vacancy-ordered double perovskite Rb2TiCl6 in Fm-3m by HSE -> theoretical smallest direct gap 3.501 eV
In1 N3 Sc2 in P-3m1, No. 164 by HSE -> theoretical smallest direct gap 3.362 eV
Na6 O5 Pb1 in I4mm, No. 107 by GGA-PBE -> theoretical smallest direct gap 1.157 eV
ordered PbZr0.5Ti0.5O3 in Amm2, No. 38, (010) surface plane, 12.0 Å thick film by r²SCAN -> theoretical smallest direct gap 2.886 eV
Al2 Ge1 O7 Si1 in Cm, No. 8 by r²SCAN -> theoretical smallest direct gap 4.552 eV
B4 ZnO, (10-10) surface plane, 11.4 Å thick film by HSE06@PBE -> theoretical smallest direct gap 2.501 eV [expt.: bulk ZnO (hexagonal, P63mc): band gap 3.3 eV]
Ca1 Pb1 Te2, (11-20)-oriented slab, around 9 Å thick, {110} surface in the parent cubic setting, substitutional S on the outermost Te sites by HSE06@PBE -> theoretical smallest direct gap 2.152 eV
ZrS2 in P21/c, (010) surface, 9.5 Å film by PBE0@PBE -> theoretical smallest direct gap 2.779 eV
Hg2 Se1 Te2 Zn1 in Imm2, No. 44, (100) surface plane, 8.8 Å thick film by HSEsol -> theoretical smallest direct gap 1.382 eV
BiSbSe2Te in C2/m, sheet, 2 layers by PBE0@PBE -> theoretical smallest direct gap 1.426 eV [expt.: bulk BiSbSe2Te (tetradymite solid solution, R-3m): band gap 0.3 eV (77 K, scanning tunneling spectroscopy)]
CdPbSTe in R3m, (11-20) surface, 4.2 Å film by HSE06@PBE -> theoretical smallest direct gap 2.846 eV
Ca2NH in P-3m1, (11-20) surface, 5.3 Å film by HSE -> theoretical smallest direct gap 1.268 eV
orthorhombic MgSiN2 by PW91 -> theoretical smallest direct gap 4.405 eV [expt.: MgSiN2 (Pna21): smallest direct gap 6.35 eV (film, optical transmittance)]
Al1 As3 Ga2 in P3m1, No. 156, (11-20) surface plane, 4.0 Å thick film by HSE06@PBE -> theoretical smallest direct gap 2.541 eV
Al1 Ga1 O3 in Pmn2_1, No. 31, (100) surface plane, 6.1 Å thick film by HSEsol (remark: doubtful: the cells may differ in a second way, such as a distortion that only some of them made, so their differences needn't come from the stated change) -> theoretical smallest direct gap 4.540 eV [expt.: Al1 Ga1 O3 (alloy, R-3c): band gap 6.45 eV (film, XPS energy-loss onset)]
diamond (C), (111) surface plane, 8.2 Å slab, dangling bonds saturated with H by PBEsol+D3 (remark: doubtful) -> theoretical smallest direct gap 4.373 eV [expt.: bulk C (diamond, Fd-3m): smallest direct gap 7.3 eV (298 K)]
Se4 Ti3 in P6_3/m, No. 176, (0001) surface plane, 5.3 Å thick film by GGA-PBE -> theoretical smallest direct gap 0.187 eV
InI in Cmcm, (010) surface, 6.2 Å film by HSE06@PBE -> theoretical smallest direct gap 2.772 eV
ordered In0.5Ga0.5S0.5Se0.5 in P6_3mc, No. 186, 2D form, 2L by r2SCAN+D3(BJ) -> theoretical smallest direct gap 1.600 eV
ordered ZnSe0.5Te0.5 in R3m, No. 160 by HSE -> theoretical smallest direct gap 1.522 eV [expt.: ZnSe0.5Te0.5 (alloy, F-43m): band gap 2.3 eV]
Au2 O3 in Fdd2, No. 43, (010) surface plane, 12.8 Å thick film by HSE06@PBE (remark: doubtful: the step to a band edge, which was taken from another method's bands, may not hold here) -> theoretical smallest direct gap 1.202 eV
C1 Ca1 F1 K1 O3 in P-6m2, No. 187, (11-20) surface plane, 5.2 Å thick film by HSE -> theoretical smallest direct gap 5.395 eV
Bi1 S3 Sb1 in Cm, No. 8, 2D form, 1-layer by vdW-DF-cx -> theoretical smallest direct gap 1.390 eV
Al1 As1 In2 Sb2 in Imm2, No. 44, (010) surface plane, 6.6 Å thick film by DFT-LDA (remark: doubtful: the gap is so narrow that the bands may be crossed or inverted) -> theoretical smallest direct gap 0.540 eV
TiO2-II in Pbcn by revPBE -> theoretical smallest direct gap 2.734 eV [expt.: TiO2 (anatase, I41/amd): smallest direct gap 3.5 eV]
Cd2 Pb3 Se5 in C2/m, No. 12, (010) surface plane, 9.0 Å thick film by DFT-LDA -> theoretical smallest direct gap 1.068 eV
S1 Se1 Sn1 in P6_3mc, No. 186 by MS2 -> theoretical smallest direct gap 1.410 eV
tetragonal AgInSe2, (110) surface plane, 8.6 Å thick film by LAK -> theoretical smallest direct gap 1.599 eV [expt.: bulk AgInSe2 (I-42d): band gap 1.2 eV (powder, optical band gap)]
As1 Br1 Zr1 in P3m1, No. 156 by r²SCAN -> theoretical smallest direct gap 1.863 eV
Ag1 Br2 Cl3 Li1 Na3 in Imm2, No. 44 by HSE -> theoretical smallest direct gap 4.637 eV
F2 Pb1 in P2_12_12_1, No. 19, (001) surface plane, 12.1 Å thick film by PW91 -> theoretical smallest direct gap 4.294 eV [expt.: bulk F2 Pb1 (CaF2 type, Fm-3m): band gap 5.0 eV (approximate)]
Al1 In1 O3 in C2/m, No. 12, (100) surface plane, 18.9 Å thick film by GGA-PBEsol -> theoretical smallest direct gap 2.595 eV